First-principles data

Pca2₁ ZrO₂ with 12.5% Sc on cation sites and 6.25% F on anion sites, stress-free, one quasi-random Zr28Sc4O60F4 cell, uniform polarization reversal with the polar and spacer layers swapping roles / r2SCAN+rVV10 / transition-state cell volume normalised by the number of cation sites: 34.13 Å³ / computed Eg (at the transition state): 4.54 eV
single Cu adatom at an Ru-substituted B-type step of Cu(111), with every second edge atom replaced by Ru / transition-state theory on r2SCAN+rVV10 with PBEsol's prefactor (remark: this method missed its lab check on barriers; the added element's arrangement is assumed) / Γ_hop per path for step descent at 25 °C: 4.2e+06 s⁻¹ / Γ_hop per path for step descent at 100 °C: 5.8e+07 s⁻¹ / Γ_hop per path for step descent at 250 °C: 1.2e+09 s⁻¹ / Γ_hop per path for step descent at 400 °C: 6.3e+09 s⁻¹
2H-MoSe2 (P63/mmc) with V on 2% of the Mo sites (3.2×10²⁰ cm⁻³), bulk layered crystal, periodic array of neutral dopants, at the undoped r2SCAN+rVV10 lattice, no spin-orbit coupling / r2SCAN on r2SCAN+rVV10 geometries (remark: not checked against measurements) / E_VBM − EF of the pure host at equal hole concentration with a homogeneous compensating background charge: 0.179 eV
surface-hydroxylated m-HfO₂(-111) (2.3 OH_t and 2.3 OH_br per nm²), N atom (bonded to 3 Si, and to Hf of the surface) of intact adsorbed trisilylamine, coverage 0.76 per nm² / HSE06 ΔSCF on r2SCAN+rVV10 geometries (remark: not checked against measurements) / N 1s binding energy shift relative to N bonded to 3 Si in gas-phase SiH₃(NSi₂H₆): -1.47 eV
trinickel silicide (Ni₃Si) (No. 221), Nᵢ defect, most stable site, N next to 6 Ni, N taken from NH3 with release of H2 / PBEsol on rescaled r2SCAN geometries (remark: not checked against measurements) / energy of solution ΔE_sol (ZPE not included): 2.87 eV / solution energy with zero-point vibrational energy (ZPVE) evaluated at the r2SCAN level: 2.50 eV
InGaZnO₄ (amorphous, low density, 4.75 g/cm³), O atom (neighbours Ga at 1.86 Å (which has 4 O), Ga at 1.86 Å (4 O), Zn at 2.03 Å (4 O)), defect-free, quenched sample 3, 1 eV broadening, energy scale calibrated to ZnO's measured peak / LAK with a full core hole on r2SCAN geometries (remark: such values missed their lab check; a learned potential made the glass) / photon energy at which the O K-edge absorption cross section first reaches 0.25 Mb: 532.42 eV / O K-edge XAS centroid (528–548 eV): 538.38 eV / O K-edge NEXAFS peak energy (sole peak): 535.1 eV
beta-Pd₃Mg, r2SCAN structure / r2SCAN + Boltzmann transport with a constant mean free path (remark: this method missed its lab check; the bands' parts of the mean Hall coefficient nearly cancel, so unequal scattering could change even its sign) / 1/(e·abs(mean RH)) at 295 K: 26.6 ×10²² cm⁻³ / μH/λ at 295 K (mean free path λ in nm): 0.285 cm²/Vs
Al₂BaSi₂ (No. 139), r2SCAN structure / HSE06 + Boltzmann transport with a constant mean free path (remark: the same calculation in r2SCAN missed its lab check) / 1/(e·abs(mean RH)) at 295 K: 0.557 ×10²² cm⁻³ / μH/λ at 295 K (mean free path λ in nm): 2.56 cm²/Vs
Mo(CH₂CHCH₂)(a) → Mo(a) + CH₂CHCH₂(a) on the (111) face of molybdenum / rev-vdW-DF2 (remark: this method puts whole depositions too far uphill) / energy change of the surface reaction, each species adsorbed on its own: 0.29 eV
aqueous-phase [CoF(OH)(H₂O)₄], octahedral, quartet / ωB97M-V/SMD//B3LYP-D4 with no outer waters / Co–F Wiberg bond index: 0.21 / Co-OH bond order (Wiberg): 0.31 / Co–OH2 Wiberg bond index: 0.12
ZnO (P63mc) with Sc on 2.78% of the Zn sites (1.2×10²¹ cm⁻³), periodic array of neutral dopants, at the undoped r2SCAN lattice, no spin-orbit coupling / r²SCAN (remark: the same calculation in HSE06 missed its lab check) / computed change in Eg with doping (host-like valence edge to host-like conduction edge): 0.043 eV
the aqueous equilibrium [CrF4(H2O)2]⁻ + F⁻ ⇌ [CrF5(H2O)]²⁻ + H2O / r2SCAN-D4/SMD//B3LYP-D4 with 12 explicit outer waters (remark: the same calculation in ωB97M-V/SMD missed its lab check; the method's mean absolute error on like measurements is 1.9 log units) / log stability constant (log₁₀ K) at 25 °C: -2.0
rock-salt strontium monoxide / HSE06 on r2SCAN+rVV10 geometries / computed Eg: 4.81 eV; vs observed: band gap 5.7 eV
body-centered cubic columbium, (Si_Nb + v_Nb) complex, in the lowest form on its migration path / RPBE (remark: the same calculation in PBEsol missed its lab check) / P_min, lowest principal value of the elastic dipole tensor Pij (P > 0 for expansion): -15.2 eV / intermediate eigenvalue of the elastic dipole tensor (positive for lattice expansion): -15.2 eV / highest principal component of the elastic dipole tensor, P_max (positive for expansion of the host): -12.5 eV
zinc-blende GaAs (F-43m), Sb on As's site / HSE06 / only stable charge state q: 0.00 e
TiRu (No. 221) / RPBE on r2SCAN geometries / enthalpy of formation: -0.74 eV/atom; vs observed: formation enthalpy -154 kJ/mol (by calorimetry)